* BaAu$_2$Ga$_2$ (space group I4/mmm, No. 139): hybrid DFT (HSE06) ΔH$_f$ -0.6 eV per atom
* Cu$_7$Te (space group Fm$\bar{3}$m, No. 225): DFT (PBEsol) ΔH$_f$ 0.2 eV per atom
* Be$_3$CdZn$_2$Te$_6$ (space group P3m1, No. 156): GW (G0W0 from HSE06) theoretical E$_g$ (direct) 2.678 eV
* ScAlCO (space group P6$_3$mc, No. 186), -1.6% uniaxial strain along [1-100]: PET-MAD-S 1.6 (machine-learned potential) volume 11 Å3/atom; vs lab value: unstrained ScAlCO (R-3m): volume 11.55 Å³/atom (293 K, diffraction)
* Te$_2$Se (space group R3m, No. 160), -1% biaxial strain in the (0001) plane: r2SCAN0 theoretical E$_g$ (direct) 1.629 eV
* Ca4Se3Te (space group I4/mmm): DFT (r2SCAN) lowest optical-branch frequency at the BZ center (negative for an imaginary mode) 73.93 cm^-1, direction-averaged optical dielectric constant 5.296, zero-frequency electronic refractive index (directional average) 2.301, extraordinary minus ordinary refractive index 0.000
* HgZn$_4$SSe$_4$ (space group R3m, No. 160), +1% biaxial strain in the (10-10) plane: Stillinger-Weber (force field) energy relative to the unstrained structure 1.541 meV/atom, ⟨σ$_∥$⟩ (tension positive) 1.065 GPa
* K$_6$Au$_2$SeS$_3$ (space group R3, No. 146): DFT (r2SCAN) ΔH$_f$ -1.1 eV per atom